GeSiO$_4$ (space group No. 150) | rigid-ion Morse (force field) | atomic volume 18.2 Å^3/atom
CsBaClI2 (space group Pmmm), on the lattice of CsPbClI2 | HSE06 | computed min. direct gap 4.076 eV
Pb$_3$C$_2$Ge (space group No. 6) | PET-OMat-S (machine-learned potential) (remark: without LO-TO splitting) | maximum zone-center phonon frequency (no LO-TO splitting) 465 cm-1
MgCu (space group No. 99) | PBEsol | computed band gap 0.00 eV
Rb$_2$Te (space group No. 194), 6 GPa | LDA | a 5.585 Å | lattice parameter c 6.889 Å | theoretical density 5.328 g/cm^3 | average distance from each atom to its closest neighbor 3.298 Å | min. Te–1NN distance 3.224 Å | first-shell Te bond distance (max.) 3.656 Å [measured: Rb2Te (phase not stated) at ambient pressure: density 3.62 g/cm³ (pycnometric)]
L12 Ag$_3$In, ε$_{biax}$ = +1% in the (110) plane | PBEsol (remark: without LO-TO splitting) | maximum zone-center phonon frequency (no LO-TO splitting) 155 cm-1
Cs$_2$CuAlCl$_6$ (space group No. 225) | PBEsol | computed band gap 0.64 eV
WC-type TaN, ε$_{biax}$ = -2% in the (0001) plane | PBE | density of states N(E) averaged over approximately E$_F$ ± 0.2 eV 0.030 states/eV per atom | E$_{strained}$ − E$_{unstrained}$ 22.60 meV atom⁻¹ | half-trace of the in-plane stress tensor (compression negative) -17.39 GPa
MoNiGe4 (space group R-3m) | LAK | density of states N(E) averaged over approximately E$_F$ ± 0.2 eV 0.352 states/eV per atom
In$_3$Ga$_4$AlAs$_8$ (space group No. 6) | PBE | E$_{form}$ -0.31 eV per atom
ZnSn$_5$O$_6$ (space group No. 8) | vdW-DF | computed min. direct gap 1.417 eV
CoPtPdNi (space group No. 6), ε$_{biax}$ = +1% in the (001) plane | PBEsol | net spin moment 0.83 Bohr magnetons per atom
VSeTe, 2D sheet, uniaxial Δa/a$_0$ = +2%, with a the shortest lattice vector | PBEsol | highest spin moment of any atom 1.015 μ_B
Hf$_2$Zr$_3$S$_7$Se$_3$ (space group No. 156), ε$_{biax}$ = +3% in the (0001) plane | rev-vdW-DF2 | electron effective mass m* 0.92 m₀
RbSrLaTeO$_6$ (space group No. 216), ε$_{biax}$ = -1.6% in the (111) plane | PBE (remark: doubtful: the cells may differ in a second way, such as a distortion that only some of them made, so their differences needn't come from the stated change) | a 8.658 Å | theoretical density 5.493 g/cm^3 | average distance from each atom to its closest neighbor 2.172 Å | min. O–1NN distance 1.959 Å | first-shell O bond distance (max.) 1.965 Å | ε$_⊥$ (normal to the (111) plane) 4.327 %
Cd2PI (space group R3m), -1.5% biaxial strain in the (0001) plane | PBE+D3 | E$_{strained}$ − E$_{unstrained}$ 4.595 meV atom⁻¹ | half-trace of the in-plane stress tensor (compression negative) -1.525 GPa
RhNiCuAl$_3$ (space group No. 63) | PET-OMat-S (machine-learned potential) | E$_{form}$ -0.49 eV per atom
TmCo2Ge3 (space group Pbcm) | PBE | atomic volume 15.8 Å^3/atom
cubic perovskite MgTiO$_3$, 8 GPa | CHGNet 0.3.0 (machine-learned potential) | atomic volume 10.9 Å^3/atom [measured: MgTiO3 (R-3) at ambient pressure: volume 10.25 Å³/atom (diffraction)]
orthorhombic WMo2ReS8 (space group Pmm2), +1.2% strain applied along the [010] axis | rev-vdW-DF2 | first-shell W bond distance (max.) 2.413 Å | mean transverse strain ε$_{trans}$ -0.071 %
HgPbSSe (space group No. 156) | HSE06@PBE | computed min. direct gap 1.221 eV
B2 ScAg | r2SCAN | density of states N(E) averaged over approximately E$_F$ ± 0.2 eV 0.727 states/eV per atom | average v$_F$ 5.143 10⁵ m/s | polycrystalline shear modulus in the Voigt-Reuss-Hill approximation 35.89 GPa | isotropic Young's modulus in the Voigt–Reuss–Hill (VRH) scheme 94.89 GPa | elastic modulus C$_{11}$ 120.4 GPa | elastic modulus C$_{12}$ 73.02 GPa
PbSi$_2$ (space group No. 156) | PBE+rVV10L | density of states N(E) averaged over approximately E$_F$ ± 0.4 eV 0.260 states/eV per atom
ZrMoN$_2$ (space group No. 187), ε$_{biax}$ = +2% in the (10$\bar{1}$0) plane | PBEsol | density of states N(E) averaged over approximately E$_F$ ± 0.2 eV 0.464 states/eV per atom | E$_{strained}$ − E$_{unstrained}$ 12.38 meV atom⁻¹ | half-trace of the in-plane stress tensor (compression negative) 9.353 GPa
GePbCSn (space group P3m1) | SevenNet-0 (machine-learned potential) | atomic volume 22.5 Å^3/atom
CaSO$_4$ (space group No. 216), uniaxially strained by +1% along [111] | PBE (remark: without LO-TO splitting) | maximum zone-center phonon frequency (no LO-TO splitting) 1057 cm-1 [measured: unstrained CaSO4 (Cmcm): highest zone-centre phonon 1160 cm⁻¹ (Raman)]
Mg$_2$CdZn$_2$S$_5$ (space group No. 44) | PBEsol | bulk modulus K 66 GPa
NaNCO (space group No. 160), uniaxially strained by +0.8% along [0001] | PBE | E$_{strained}$ − E$_{unstrained}$ -0.021 meV atom⁻¹ | uniaxial stress σ (positive in tension) 0.591 GPa
anatase-type SnO2 (space group I41/amd), on the lattice of ZrO2 | mBJ | computed min. direct gap 3.069 eV [measured: unstrained SnO2 (P42/mnm): band gap 3.3 eV (powder, diffuse-reflectance absorption edge)]
MnSi (space group No. 194), NiAs-type input structure | optB88-vdW (remark: doubtful: it includes the strain energy of another functional's geometry) | energy difference ΔE with respect to the P213 phase 138.9 meV atom⁻¹
WSSe (space group No. 8) | PBE+D3(BJ) | reciprocal of the direction-averaged inverse hole effective mass 0.751 m₀
InGaAsSb (space group No. 160), 2 GPa | PET-OMat-S (machine-learned potential) | lowest zone-center optical phonon frequency (negative if imaginary) 36.60 cm-1